Calculated properties

[DFT (r2SCAN)] tetragonal ordered Mg0.5Hg0.5Te (I-42d), at 3 gigapascals: cell length a = 6.351 Å, c-axis length = 12.84 Å, mass per unit volume = 6.158 g cm⁻³, avg. NN distance r_NN = 2.744 Å, min. Hg–1NN distance = 2.792 Å, maximum first-shell Hg–neighbour separation r_max = 2.792 Å
[DFT (r2SCAN)] tetragonal Ta4Ru3Al (P4/mmm): V/N = 16.1 Å3/atom
[DFT (PBEsol)] rhombohedral AlRhF6 (R-3): low-frequency dielectric constant = 5.2
[hybrid DFT (HSE06)] orthorhombic Pb2CdS3 (Immm), (001) plane strained biaxially by +3%: calculated minimum direct energy gap = 1.711 eV, E(ε) − E(0) = 14.50 meV atom⁻¹, mean in-plane stress (negative in compression) = 3.062 GPa
[HISS] hexagonal Sr2NiCuP2 (P-6m2): V/N = 20.2 Å3/atom
[DD-r²SCANH] tetragonal GaAl2N3 (P4/nmm), at 10 gigapascals: calculated band gap = 4.66 eV; vs experiment: GaAl2N3 (alloy, P63mc): band gap 4.87 eV (film, optical transmittance and reflectance)
[BLYP] PoAlGaO4 (I-4m2): directional harmonic mean hole mass ⟨1/m_h*⟩⁻¹ = 1.358 m₀
[DFT (PBEsol)] ZnO (I4/m): V/N = 14.0 Å3/atom; vs experiment: ZnO (P63mc): volume 11.90 Å³/atom (293 K, diffraction)
[DFT (r2SCAN)] Na2AgP (Cmcm): directional harmonic mean hole mass ⟨1/m_h*⟩⁻¹ = 0.585 m₀
[DFT (PBEsol)] orthorhombic NiAl (Cmcm): lowest zone-center optical phonon frequency (negative if imaginary) = 67.32 1/cm
[MACE-MPA-0 (machine-learned potential)] tetragonal ordered Al0.8Ga0.2 (I4/m), lattice parameters set to Al4Si values: lowest zone-center optical phonon frequency (negative if imaginary) = 144.5 1/cm
[DFT (r2SCAN)] tetragonal CuIn2SbSe2 (I-4m2), lattice parameters set to CuIn2AsSe2 values: lowest zone-center optical phonon frequency (negative if imaginary) = 23.28 1/cm
[AM05] cubic MgRh2Si (Fm-3m): V/N = 13.2 Å3/atom
[DFT (PBEsol)] rhombohedral GaAl3BAs5 (R3m), (0001) plane strained biaxially by +0.75%: V/N = 21.2 Å3/atom
[SCAN] tetragonal K2GeCl6 (I4/m), +4.5% shear deformation between [100] and [001]: calculated band gap = 2.41 eV
[MS1] trigonal Sb2AlAs3 (P-3m1): formation energy from the elements = -0.03 eV per atom
[MACE-MPA-0 (machine-learned potential)] monoclinic Pd6Ag3AuSn2 (Cm): B_0 = 118 GPa
[hybrid DFT (HSE06)] rhombohedral Ba2IrCu (R3m), at 2 gigapascals (remark: doubtful): Fermi velocity averaged over the Fermi surface = 3.308 10⁵ m/s
[r²SCAN+SOC] tetragonal MgInCu (P4/nmm): formation energy from the elements = -0.04 eV per atom
[DFT (r2SCAN)] orthorhombic B4P2AsSb (Amm2), at 7.5 gigapascals: maximum first-shell As–neighbour separation r_max = 2.076 Å, relative volume change = -4.701 %
[DFT (r2SCAN)] hexagonal ScAlB4 (P6/mmm), 2/2 superlattice: V/N = 9.2 Å3/atom
[hybrid DFT (HSE06)] tetragonal LaAg2Al2 (I4/mmm), at 1.5 gigapascals: D(E) averaged from about 0.2 eV below to about 0.2 eV above E_F = 0.441 states/eV per atom
[MACE-MPA-0 (machine-learned potential)] trigonal BaIrGeO6 (P312) (remark: not the ground state): lowest zone-center optical phonon frequency (negative if imaginary) = 76.39 1/cm
[DFT (r2SCAN)] rhombohedral Hf2PdN (R-3m) (remark: doubtful): ρ_0λ along c = 25.17 10⁻¹⁶ Ω m²
[hybrid DFT (HSE06)] Mg2V2O7 (C2/m): calculated band gap = 3.92 eV
[SevenNet-0 (machine-learned potential)] orthorhombic Sn2Ge4SiC (Fmm2), +0.8% uniaxial strain parallel to [001] (remark: doubtful: it relaxed to a cell whose proportions differ from the given one's by over 8%): V/N = 22.5 Å3/atom
[r²SCAN+rVV10] Ca8CoPt (Fm-3m): V/N = 34.5 Å3/atom
[SevenNet-0 (machine-learned potential)] SrCu2 (P6/mmm): V/N = 22.4 Å3/atom
[DFT (r2SCAN)] LiSbAs2 (I-42d): V/N = 26.4 Å3/atom
[DFT (r2SCAN)] hexagonal Zn2NI (P63/mmc), at 0.5 gigapascals: D(E) averaged from about 0.2 eV below to about 0.2 eV above E_F = 0.101 states/eV per atom
[DFT (r2SCAN)] Zn2STe (P3m1), +3% uniaxial strain along [0001]: V/N = 24.3 Å3/atom
[HSEsol] tetragonal ordered In0.75Ga0.25Bi (P-4m2): V/N = 35.5 Å3/atom